According to r2SCAN+rVV10, KH4ClF4 (P2) has a volume of 15.0 Å³/atom.

According to r²SCAN, Y6WO12 (R-3) has a volume of 13.5 Å³/atom. As measured, Y6WO12 (R-3) has a volume of 13.45 Å³/atom (diffraction).